IrCo₇Ti₈ (space group I4/mmm, No. 139), under 12 GPa pressure / MACE-MPA-0 (machine-learned potential) / volume 12.7 A^3/atom
Zn₂SiO₄-II / rigid-ion Morse (force field) / volume 11.3 A^3/atom [experiment: Zn2SiO4 (R-3): volume = 12.42 Å³/atom (diffraction)]
Sc3RhGaAl2SnGe (space group Pm) / PET-MAD-S 1.6 (machine-learned potential) / volume 18.3 A^3/atom
C₉H₅N (space group P1̄, No. 2), under 2 GPa pressure / r²SCAN+D3(BJ) / volume 9.5 A^3/atom [experiment: C9H5N (P-1) at ambient pressure: volume = 11.57 Å³/atom (173 K, diffraction)]
MoPtSe₃Te (space group Pm, No. 6) / r²SCAN+rVV10 / volume 22.7 A^3/atom
Zr₂BN (space group Cmcm, No. 63) / PET-OMat-S (machine-learned potential) / volume 12.9 A^3/atom
Ni₄Pd₂Co (space group R3m, No. 160) / DFT (PBEsol) / volume 11.8 A^3/atom
PdCo2Pt5Ni2 (space group P2/m) / EAM (force field) / volume 13.2 A^3/atom
SrBaSbBr (space group R3m, No. 160) / PBEsol+D3(BJ) / volume 35.7 A^3/atom
Pd₃Al (space group Pm3̄m, No. 221) / EAM (force field) / volume 15.2 A^3/atom
Al₂Ga₅N₇ (space group Imm2, No. 44), ordered, space group Imm2, 29% unlike pairs / PET-OMAD-S (machine-learned potential) / volume 11.1 A^3/atom
chalcopyrite MgSiAs₂ / DFT (r2SCAN) / volume 23.4 A^3/atom